When NiSi4Ti (space group P4/mmm, No. 123) is calculated with SevenNet-0 (machine-learned potential) (remark: without LO-TO splitting), the maximum zone-center phonon frequency (no LO-TO splitting) is 353 1/cm.

When NaLiPdF6 (space group P312) is calculated with DD-RSH-CAM, the calculated lowest direct band-gap energy E_dir is 8.853 eV.

When InLi2Rh (space group F-43m, No. 216) (lattice fixed to that of Li2AgIn) is calculated with r2SCAN meta-GGA, the calculated energy band gap is 0.00 eV.

When Cd2Hg2Te5Zn (space group R3m, No. 160) is calculated with r²SCAN+D3(BJ)-ATM+SOC, the average volume per atom is 33.4 Å^3/atom.

We ran optB88-vdW on AlCTiW (space group P-3m1, No. 164) and found that its E_form is -0.45 eV atom⁻¹.

When BaCl3S3Sr2Tl3 (space group Cm, No. 8) (biaxial ε∥ = -2%, (001) plane) is calculated with HSE06 hybrid DFT, the calculated energy band gap is 3.60 eV.

We ran r²SCAN+D3(BJ) on zinc-blende BeS (biaxial ε∥ = +2%, (111) plane) and found that its strain energy is 7.884 meV per atom and its half-trace of the in-plane stress tensor (compression negative) is 4.555 GPa.

We ran r²SCAN+rVV10 on Cu4Ti3 (space group I4/mmm, No. 139) and found that its E_form is -0.15 eV atom⁻¹. In experiments on it, the formation enthalpy is -68 kJ/mol (calorimetry).